With PET-OMAD-S (machine-learned potential), we obtain for MnP-type AsRh (-1.6% uniaxial strain along [001]) a cell volume per atom of 15.3 Å^3/atom. Experimentally, unstrained AsRh (Pnma) has a volume of 15.09 Å³/atom (diffraction). With r2SCAN-L, we obtain for tungsten molybdenum chromium carbide (W2Mo2CrC5) (space group Amm2) (-3% biaxial strain in the (001) plane) a near-Fermi-level density of states (DOS, window half-width ≈ 0.2 eV) of 0.199 states/eV per atom. Calculations on CuMoFe2Pt4 (space group P4/mmm) (+1.5% biaxial strain in the (001) plane, other dimensions held) with r²SCAN yield a near-Fermi-level density of states (DOS, window half-width ≈ 0.2 eV) of 0.565 states/eV per atom, a degree of spin polarisation around EF of -22.35 %, a largest on-site spin moment of 3.315 Bohr magnetons, a strain energy per atom of 9.795 meV per atom and a mean in-plane stress (negative in compression) of 7.197 GPa. With SevenNet-0 (machine-learned potential), we obtain for B5N2P2Sb (space group R3m) (remark: doubtful: it relaxed to a cell whose proportions differ from the given one's by over 8%) a cell volume per atom of 10.3 Å^3/atom.